Hf3Zr3FeSe2 (space group P-62m) (SL with (m, n) = (1, 1)) was studied in HSE06, where its cell volume per atom equals 18.9 Å³/atom. Ba2Co3Rh3Pb4 (space group P6/mmm) (SL with (m, n) = (1, 1)) was studied in HSE06 (remark: doubtful), where its cell volume per atom equals 23.0 Å³/atom. WRe4Al (space group F-43m) was studied in MACE-MPA-0 (machine-learned potential), where its cell volume per atom equals 15.6 Å³/atom. V2Ru2CoNiPt2 (space group Pmmm) (SL with (m, n) = (2, 2)) was studied in PBEsol, where its cell volume per atom equals 12.7 Å³/atom. MoRh2Ga (space group I4/mmm) was studied in PET-OMat-S (machine-learned potential), where its cell volume per atom equals 14.5 Å³/atom. Mg4Ru2CuAg (space group P4/mmm) (2 + 2 superlattice) was studied in HSE12s, where its cell volume per atom equals 15.5 Å³/atom. In experiments on Ti3Sb (Pm-3n), the volume is 17.76 Å³/atom (diffraction). Ti3Sb (space group Cmcm) was studied in r²SCAN, where its cell volume per atom equals 17.6 Å³/atom. Within r²SCAN, Ag2ScInS4 (space group I-4) (SL with (m, n) = (1, 1)) is found to have a cell volume per atom of 24.4 Å³/atom. Within r²SCAN, Pt10SnPb (space group Pmmm) (SL with (m, n) = (1, 1)) is found to have a cell volume per atom of 16.2 Å³/atom. Cr3Mo3Si2 (space group R32) (SL with (m, n) = (1, 1)) was studied in PET-OMat-S (machine-learned potential), where its cell volume per atom equals 13.2 Å³/atom. Sr2MnZnO2Se2 (space group P3m1) was studied in PBEsol, where its cell volume per atom equals 20.6 Å³/atom. Within PET-OMat-S+D3(BJ) (machine-learned potential), Cs6TeSe5 (space group P31m) is found to have a cell volume per atom of 45.2 Å³/atom. Within PBEsol, ZrTiSiGe (space group Pmmm) (SL with (m, n) = (1, 1)) is found to have a cell volume per atom of 16.5 Å³/atom. Measurements on Pd2Si (P-62m) find a volume of 13.94 Å³/atom (diffraction). Within AM05, Pd2Si (space group Fm-3m) is found to have a cell volume per atom of 15.1 Å³/atom. Within SCAN+rVV10, Zr2C (space group P-3m1) is found to have a cell volume per atom of 17.3 Å³/atom. Within r²SCAN, Na2SrCaSb2 (space group P-4m2) (SL with (m, n) = (4, 4)) is found to have a cell volume per atom of 35.2 Å³/atom.